Task: estimate the r2SCAN result for AuTlTe2 in I-4m2, no. 119 ((001) biaxial strain, ε = -2.25%).
Answer: lowest Γ-point phonon frequency excluding acoustic modes (imaginary reported as negative) 34.27 cm^-1

Q: What does LDA give for stannite Cu2ZnGeTe4 ((001) biaxial strain, ε = +0.5%)?
A: The theoretical band gap E_g is 0.00 eV.

Q: What does PBEsol give for Zn3InAlO6 in R3m, no. 160 (-2.4% uniaxial deformation along [1-100])?
A: The average volume per atom is 11.4 Å^3/atom.

Q: What does PBE give for InB2Sb3 in P3m1, no. 156 (at 1.5 gigapascals)?
A: The density of states N(E) averaged over approximately E_F ± 0.2 eV is 0.385 states/eV per atom.

Q: What does PBEsol give for TiPb2O6 in C222, no. 21?
A: The formation energy from the elements is -1.34 eV per atom.

Q: What does SevenNet-0 (machine-learned potential) give for CrVO4 in I41md?
A: The average volume per atom is 10.4 Å^3/atom.
When CrVO4 (Cmcm) is measured, the volume is 11.38 Å³/atom (diffraction).

Task: estimate the r2SCAN result for Y2TaNbO8 in C2, no. 5 (remark: doubtful: it includes the strain energy of another functional's geometry).
Answer: formation energy from the elements -3.51 eV per atom

Task: estimate the PBE result for RbCaInP2 in P-4m2.
Answer: elastic constant C11 46.14 GPa, elastic constant C12 17.43 GPa, elastic constant C13 8.94 GPa, elastic constant C33 35.39 GPa and elastic constant C44 -2.80 GPa

Task: estimate the PBEsol result for ReRu3 in P63/mmc.
Answer: density of states N(E) averaged over approximately E_F ± 0.2 eV 0.689 states/eV per atom

Task: estimate the PBEsol result for Li4NCl in R-3m, no. 166 ((0001) biaxial strain, ε = -2%).
Answer: electron effective mass m* 0.41 m_0

Q: What does LDA give for rock-salt TiN in Fm-3m (+2.4% biaxial strain in the (111) plane)?
A: The density of states N(E) averaged over approximately E_F ± 0.2 eV is 0.424 states/eV per atom and the Fermi velocity averaged over the Fermi surface is 6.920 10⁵ m/s.

Task: estimate the LDA result for zinc-blende GaAs in F-43m (-1.5% biaxial strain in the (110) plane).
Answer: ΔE vs. the undeformed cell 5.130 meV per atom and mean in-plane stress σ_∥ (positive = tensile) -2.496 GPa

Q: What does GFN1-xTB (tight binding) give for Ti3VWC5 in R3m, no. 160 (+3% shear deformation between [0001] and [1-100])?
A: The ΔE vs. the undeformed cell is 4.314 meV per atom and the shear stress σ_s is 4.911 GPa.

Task: estimate the SevenNet-0 (machine-learned potential) result for Nb3WO8 in C2/m, no. 12 (remark: doubtful: it relaxed to a cell whose proportions differ from the given one's by over 8%).
Answer: average volume per atom 12.4 Å^3/atom

Q: What does rev-vdW-DF2 give for a sheet of SnGePCl (+0.75% biaxial strain in its plane)?
A: The ionization energy is 5.98 eV.

Task: estimate the revPBE result for ordered AlP0.5As0.5 in P-4m2, no. 115 (in the Ga2PAs lattice).
Answer: theoretical min. direct gap 1.603 eV